First-principles data

1. ZrGeO₄ (Pmn2₁): PBE directionally averaged hole effective mass (harmonic mean) 1.855 m_e
2. LiMnO₂ (Pmmn), (010) plane strained biaxially by +1.5%: PBEsol largest local spin magnetic moment μ_spin 3.390 μ_B, strain energy E_s 3.164 meV/atom, half-trace of the in-plane stress tensor (compression negative) 3.947 GPa; vs measured: LiMnO2 (Pmmn): ordered moment 3.69 μB (for Mn, at 11 K, by neutron diffraction, on a powder)